Compound  Symmetry  experiment  Method  Remark  Result
B2 nitinol  Pm-3m, cubic  TiNi (P21/m): volume = 13.64 Å³/atom (diffraction)  DFT (PBE)  -  volume per atom 13.7 Å3/atom
ilmenite nickel titanate  -  formation enthalpy = -1202.4 kJ/mol, or -2.4924 eV/atom (298 K)  revPBE+D3  D3 may have made this false  E_form -1.99 eV per atom
trigonal Ba5O15Ta4  P-3m1, trigonal  a = 5.79, c = 11.75 Å (Ba5O15Ta4 type)  r2SCAN meta-GGA  -  lattice parameter a 5.800 Å; lattice parameter c 11.849 Å
wurtz-stannite AgCd2GaS4  -  band gap = 2.28 eV (single crystal, 297 K, optical absorption edge)  SCAN  -  calculated E_g^dir 1.51 eV